Simulation summary

According to PBEsol, Ca4Sb2S [I4/mmm] has a formation energy per atom of -1.3 eV/atom.
According to MACE-MPA-0+D3(BJ) (machine-learned potential), Ca2HgO2I2 [C2/m] has a formation energy per atom of -2.0 eV/atom.
At the PBEsol level, Mn2FeGa3 [P4/mmm] shows a formation energy per atom of -0.1 eV/atom.
At the rSCAN level, Li2MgSnTe4 (lithium magnesium tin telluride) [I-4] (remark: doubtful: it includes the strain energy of another functional's geometry) shows a formation energy per atom of -0.8 eV/atom.
At the PBEsol level, PbMgSe2 (lead magnesium selenide) [Pmc2_1] shows a formation energy per atom of -0.8 eV/atom.
According to PET-OMat-S (machine-learned potential), Zr2Ti2Si3 (zirconium titanium silicide) [C2/m] has a formation energy per atom of -0.6 eV/atom.
According to PET-OMat-S (machine-learned potential), the Al-V-Cr-Mn compound Al6VCrMn8 [I4/mmm] has a formation energy per atom of -0.3 eV/atom.
At the SevenNet-0 (machine-learned potential) level, the Fe-Pd-Ni compound Fe2PdNi5 [Pmmm] shows a formation energy per atom of 0.0 eV/atom.
According to SevenNet-0 (machine-learned potential), TaNi2B4 (tantalum nickel boride) [Immm] has a formation energy per atom of -0.5 eV/atom.
According to r2SCAN, D03-ordered triiron aluminide (remark: doubtful) has a formation energy per atom of -0.2 eV/atom. As measured, it has a formation enthalpy of -78 kJ/mol, or -0.202 eV/atom (assessed experimental data).
According to r2SCAN, KCd2Hg2As3 (potassium cadmium mercury arsenide) [R-3m] has a formation energy per atom of -0.2 eV/atom.
According to r2SCAN, Ni3Sb (nickel antimonide) [P6_3/mmc] has a formation energy per atom of -0.1 eV/atom. When Ni3Sb (δ, Pmmn) is measured, the formation enthalpy is -75.3 kJ/mol.